DFT results

We ran DFT-PBEsol on GaAlO3 in Cm (+0.75% biaxial strain in the (001) plane) and found that its average volume per atom is 10.1 Å3/atom.
When ordered ZrGa1.5Al1.5 in No. 119 (+1.6% isotropic strain within the (001) plane) is calculated with PET-OMAD-S (machine-learned potential), the average volume per atom is 17.1 Å3/atom.
We ran GFN1-xTB (tight binding) on ordered In0.5Ga0.5P0.75As0.25 in No. 160 and found that its average volume per atom is 24.4 Å3/atom.
We ran PET-OMat-S (machine-learned potential) on NbRu3O8 in Cmmm and found that its average volume per atom is 11.1 Å3/atom.
When Pb5Ge7 in P3 is calculated with DFT-PBE, the average volume per atom is 31.4 Å3/atom.
When Al2In in No. 164 is calculated with SCAN, the average volume per atom is 19.4 Å3/atom.
We ran AM05 on rocksalt BaTe and found that its average volume per atom is 42.8 Å3/atom. In experiments on BaTe (Fm-3m), the volume is 42.62 Å³/atom (diffraction).
When Al3TaLaBa3O12 in No. 38 is calculated with MACE-MPA-0 (machine-learned potential), the average volume per atom is 12.6 Å3/atom.
We ran MACE-MPA-0 (machine-learned potential) on NiCoSi4 in No. 129 and found that its average volume per atom is 13.2 Å3/atom.
When TiO2-II (uniaxial strain ∥ [001]: -0.5%) is calculated with GFN1-xTB (tight binding), the average volume per atom is 9.2 Å3/atom. Measurements on unstrained TiO2 (P42/mnm) find a volume of 10.40 Å³/atom (diffraction).
When MoTaN2 in No. 44 (uniaxial strain ∥ [010]: +1.2%) is calculated with DFT-PBEsol, the average volume per atom is 10.3 Å3/atom.
When CoPdSn4 in P4/mmm is calculated with MACE-MPA-0 (machine-learned potential), the average volume per atom is 21.8 Å3/atom.
We ran DFT-PBEsol on L10 PdMn (remark: not the ground state) and found that its average volume per atom is 14.5 Å3/atom. Measurements on PdMn (P4/mmm) find a volume of 14.84 Å³/atom (diffraction).
We ran PET-OMat-S+D3(BJ) (machine-learned potential) on Bi4Sb2Te9 in No. 12 (+4.5% isotropic strain within the (001) plane) and found that its average volume per atom is 34.1 Å3/atom.
We ran DFT (LDA) on WKCsF6 in No. 119 and found that its average volume per atom is 16.9 Å3/atom.
We ran DFT-PBE on AlGa5Sb6 in No. 21 (-4.5% isotropic strain within the (001) plane) and found that its average volume per atom is 28.5 Å3/atom.
When ordered Si0.5Ge0.25Sn0.25 in No. 156 is calculated with DFT-r2SCAN, the average volume per atom is 24.2 Å3/atom.
When Hg2CuSn in Fm-3m is calculated with PET-OMat-S (machine-learned potential), the average volume per atom is 22.4 Å3/atom.
When ordered Pd2Si0.5Ge0.5 in No. 187 (P = 6 GPa) is calculated with MACE-MPA-0 (machine-learned potential), the average volume per atom is 14.4 Å3/atom.
We ran DFT-PBE on ordered AlP0.5As0.5 in No. 160 (P = 1 GPa) and found that its average volume per atom is 21.9 Å3/atom.
When Sn3HfS8 in No. 65 (P = 1.5 GPa) is calculated with DFT-r2SCAN, the average volume per atom is 22.4 Å3/atom.
When Sn2P in No. 141 is calculated with PBE+D3(BJ), the average volume per atom is 23.5 Å3/atom.
We ran DFT-PBEsol on ordered Cd0.5Hg0.5S in No. 8 (uniaxial strain ∥ [100]: +0.5%) and found that its average volume per atom is 25.2 Å3/atom.
We ran PET-OMat-S (machine-learned potential) on CoLa2O4 in No. 139 and found that its average volume per atom is 13.7 Å3/atom. In the lab, CoLa2O4 (Cmce) shows a volume of 13.50 Å³/atom (diffraction).
When Co3Mn in No. 166 (-1% isotropic strain within the (0001) plane) is calculated with SevenNet-0 (machine-learned potential), the average volume per atom is 10.1 Å3/atom.
When ordered Sn0.2Ge0.8Te in No. 139 (P = 2 GPa) is calculated with DFT-PBEsol, the average volume per atom is 27.1 Å3/atom.
We ran DFT-PBE on Zn2MgSSe2 in No. 164 and found that its average volume per atom is 18.9 Å3/atom.
We ran DFT (LDA) on cubic Na3PSe4 in I-43m and found that its average volume per atom is 22.4 Å3/atom.
When TiMoN2 in P-6m2 (-1% biaxial strain in the (0001) plane) is calculated with DFT-r2SCAN, the average volume per atom is 9.8 Å3/atom.
We ran DFT-PBEsol on hcp Ta in P63/mmc and found that its average volume per atom is 18.1 Å3/atom. In experiments on Ta (P-421m), the volume is 18.34 Å³/atom (diffraction).
When Pd3Co11 in No. 156 is calculated with DFT-PBEsol, the average volume per atom is 11.5 Å3/atom.
When InSbSe3 in No. 160 is calculated with PET-OMAD-S (machine-learned potential), the average volume per atom is 24.3 Å3/atom.